Calculations on CsKTeCl6 (F-43m) with revPBE+D3 yield a bulk modulus B_0 of 19 GPa.

Calculations on Sn₂Si₃Ge₅ (Imm2) with PET-OMAD-S (machine-learned potential) yield a V/N of 23.8 A^3/atom.

Calculations on a neutral gallium antisite on the boron site (site 1 of 2) in GaAl₃B₂N₆ (Cm) (calculated in a cell of 36 atoms) with LAK yield a theoretical largest gap near E_F of 4.777 eV and a theoretical HOMO-LUMO gap of 4.777 eV.

Calculations on PbZnPF (P4/nmm) with PBEsol yield a V/N of 17.7 A^3/atom.

With LDA, we obtain for the θ-aluminium oxide (100) surface (C2/m) (22.9 Å thin film) (remark: doubtful: it includes the strain energy of another functional's geometry) an E_surf of 0.94 J/m2. Measurements on Al2O3 (phase not stated) find a mean surface energy of 0.905 J/m² (polycrystal).

Calculations on a neutral iridium antisite on the aluminum site (next to 4 Ag and 8 Al) in IrAgCuAl₉ (P4mm) (supercell size: 24 atoms, reference: pure elements) with PBE (remark: doubtful: it includes the strain energy of another functional's geometry) yield a formation energy of -1.56 eV.

With PW91, we obtain for Cd3TeSe2 (Cmc21) (remark: doubtful: it includes the strain energy of another functional's geometry) an enthalpy of formation of -0.55 eV atom⁻¹.

Calculations on the Ga₄GeS₈ (110) surface (C2/m) (3.5 Å thin film) with HSEsol (remark: doubtful: the cells may differ in a second way, such as a distortion that only some of them made, so their differences needn't come from the stated change) yield a theoretical E_gap of 2.25 eV.

Calculations on HfSiN₂O (Cm) with MACE-MPA-0 (machine-learned potential) yield an enthalpy of formation of -1.88 eV atom⁻¹.

Calculations on Sn₂Si₃Ge (Cm) with r2SCAN yield a hole eff. mass (directional harmonic avg.) of 0.123 mₑ and an enthalpy of mixing ΔH_mix from the C2/m end members SnSi₂ and SnGe₂ of 5.296 meV/atom.

Calculations on the VSnO₄ (100) surface (Cmmm) (13.0 Å thin film) with PW91 yield a largest single-site spin moment (m_max) of 1.051 μ_B.

With PBE, we obtain for BiSb₇Te₃Se₃ (Cm) an enthalpy of formation of -0.13 eV atom⁻¹.

With r2SCAN, we obtain for Pb₃ZrTiSnO₉ (Pm) a V/N of 13.7 A^3/atom.

With PBE, we obtain for InAlN₂ (Pmn2₁) a unit-cell parameter a of 3.323 angstrom, a b of 5.899 angstrom and a unit cell dimension c of 5.337 angstrom.

Calculations on a (101)-oriented film of germanium oxide (with a thickness of about 7 Å) with LAK yield a VBM depth below vacuum of 7.78 eV.

Calculations on the tantalum(V) oxide (010) surface (Pmmn) (6.6 Å thin film) with HSE06@PBE yield a theoretical direct band gap of 4.750 eV. Experiment gives bulk Ta2O5 (Amm2) a band gap of 4.0 eV (powder, diffuse reflectance).

With PBE+D3(BJ), we obtain for the rutile-type silicon(IV) oxide (001) surface (6.7 Å thin film) a VBM depth below vacuum of 6.80 eV. When SiO2 (amorphous) is measured, the ionisation energy is 9.4 eV.

Calculations on an arsenic substitutional on selenium in ZrTiS₃Se (P3m1) (sublattice concentration 1/4) with SevenNet-l3i5 (machine-learned potential) (remark: doubtful: it includes the strain energy of another functional's geometry) yield an energy of substitution of 1.49 eV.

With PBEsol, we obtain for a (101)-oriented film of PtPd (~14 Å slab cut parallel to the {111} planes of the cubic parent structure) a unit-cell parameter a of 2.753 angstrom, a b of 4.764 angstrom, an average nearest-neighbor distance of 2.732 angstrom and a distance between the outermost atomic planes of 11.31 angstrom.

With PBEsol, we obtain for cubic barium metastannate a VRH shear modulus G of 96.43 GPa, an aggregate Young's modulus Y (VRH) of 238.7 GPa, an elastic stiffness constant C11 of 284.9 GPa, an elastic stiffness constant C12 of 84.88 GPa, an elastic stiffness constant C44 of 94.11 GPa and a Hill-averaged Poisson ratio of 0.237. In the lab, it shows a shear modulus of 99.9 GPa (polycrystal, 95% dense, ultrasonic pulse-echo), a Young's modulus of 244 GPa (powder, ultrasonic pulse-echo) and a Poisson's ratio of 0.22 (cubic, ceramic, 298 K, about 95% dense, derived from measured E and G).

Calculations on the tantalum monoarsenide (100) surface (I4₁md) (3.5 Å thin film) with HSE06 yield a VBM depth below vacuum of 5.14 eV.

Calculations on CdZn3S2Se2 (Cm) (under +2.4% of biaxial strain in the (11-20) plane (on the ordered crystal's own axes)) with HSE06 yield a theoretical largest gap near E_F of 2.128 eV and a theoretical HOMO-LUMO gap of 2.128 eV.

Calculations on the cobalt metal (111) surface (Fm3̄m) (10.2 Å thin film) with PBE yield an E_surf of 2.10 J/m2. Experimentally, Co (Fm-3m) has a mean surface energy of 2.282 J/m² (high temperature, near melting point).

With PBEsol, we obtain for the (001) surface of Al2Cu (P2/m) (19.7 Å film) a WF of 4.34 eV.

Calculations on Sb substituting for Te (site 1 of 3) in Sn4Ge2Se3Te3 (Pm) (1 in 6) with r2SCAN yield a theoretical HOMO-LUMO gap of 0.000 eV.

Calculations on the neutral vanadium vacancy in VMoN₂ (P6₃/mmc) (calculated in a cell of 32 atoms) with PBE yield a mean density of states in a window of roughly ±0.4 eV centred on E_F of 0.407 states/eV per atom, a spin polarisation near the Fermi level of 1.24 % and a largest single-site spin moment (m_max) of 0.404 μ_B.

With PBEsol, we obtain for a substitutional zinc atom in copper (sublattice concentration 1/27) (remark: doubtful: it includes the strain energy of another functional's geometry) an energy of substitution of -0.35 eV.

Calculations on the (0001) surface of D019 Ti3Ga (P63/mmc) (20.7 Å film) with PBEsol yield an E_surf of 2.17 J/m2.

Calculations on Fe₄B₃ (C2/c) with PBE yield a theoretical E_gap of 0.00 eV.

With PBE+D3(BJ), we obtain for an iron substitutional on molybdenum (site 2 of 2) in WMo₂ReS₈ (Pmm2) (sublattice concentration 1/4) a mean density of states in a window of roughly ±0.4 eV centred on E_F of 0.391 states/eV per atom, a spin polarisation near the Fermi level of 29.62 %, a net spin magnetisation per cell of 2.336 μ_B and a largest single-site spin moment (m_max) of 1.942 μ_B.

Calculations on a neutral aluminum antisite on the arsenic site (next to 1 Al and 3 In) in In₂Ga₂AlAs₅ (R3m) (calculated in a cell of 40 atoms) with HSE06 (remark: doubtful) yield a net spin magnetisation per cell of 0.500 μ_B and a largest single-site spin moment (m_max) of 0.059 μ_B.

Calculations on the AgCuSn (001) surface (I4/mmm) (6.4 Å thin film) with r2SCAN (remark: doubtful: the k-mesh, or the interpolation on it, may be too coarse) yield a WF of 4.06 eV.